Calculated properties

* ScNa2O6I (#148): MACE-MPA-0 (machine-learned potential) frequency of the lowest Γ-point optical mode (negative values denote imaginary frequencies) 56.28 1/cm
* Sn2Gd (#63), (010) surface plane, 8.1 Å thick: PBEsol vacuum work function 4.10 eV
* silica (#14), (001) surface plane, 12.3 Å thick: AM05 calculated min. direct gap 6.172 eV; vs experimental value: bulk SiO2 (P42/mnm): optical gap 8.75 eV (single crystal, 290 K, optical absorption threshold)
* CrB-type yttrium monosilicide (#63), As at the Si position, sublattice concentration 1/16: r2SCAN+SOC density of states within about 0.4 eV of the Fermi energy 0.480 states/eV per atom
* La5As4S (#139), (110) surface plane, 6.1 Å thick: r2SCAN specific surface energy 0.65 J/m²
* Ti3ZrHf2N6 (#8): PET-MAD-S 1.6 (machine-learned potential) incompressibility 228 GPa
* Cr2W3 (#123), (110) surface plane, 4.3 Å thick: r2SCAN+rVV10 density of states within about 0.2 eV of the Fermi energy 1.057 states/eV per atom
* AlGaBN3 (#4), Zn at the B position, sublattice concentration 1/6: r2SCAN substitutional energy 4.26 eV
* Hf2Te3 (#148), neutral Hf vacancy defect (7-fold site), in the tellurium-rich limit, using a cell of 30 atoms: r2SCAN formation energy E_f -1.19 eV
* W2Ba3O9 (#167), Lu at the Ba position, sublattice concentration 1/6: DSH calculated max. energy gap near EF 4.340 eV, calculated highest occupied to lowest unoccupied eigenvalue gap 1.642 eV, total magnetization of the cell 1 μ_B, highest spin moment of any atom 0.383 μ_B
* Ag2SiSe3 (#36), (100) surface plane, 12.0 Å thick: HSE06 electron affinity 3.86 eV
* AlNi2P (#14): PBEsol incompressibility 167 GPa
* Pt5Se7Te3 (#8), neutral Te-on-Se antisite defect (site 3 of 7), 45 atoms/cell: HSE06+D3(BJ) density of states within about 0.4 eV of the Fermi energy 0.234 states/eV per atom
* Ga7SeN8 (#8), middle one of the dopant pairs: MACE-MPA-0 (machine-learned potential) pair binding energy (negative = bound) -0.735 eV
* Pb3Ca5 (#193): r2SCAN+SOC density of states within about 0.4 eV of the Fermi energy 0.547 states/eV per atom
* Na2K2SSe (#99), As at the S position, sublattice concentration 1/4: HSE12 (remark: doubtful: differences from other cells or methods may come from unequal k-meshes, smearings or other settings) highest spin moment of any atom 0.616 μ_B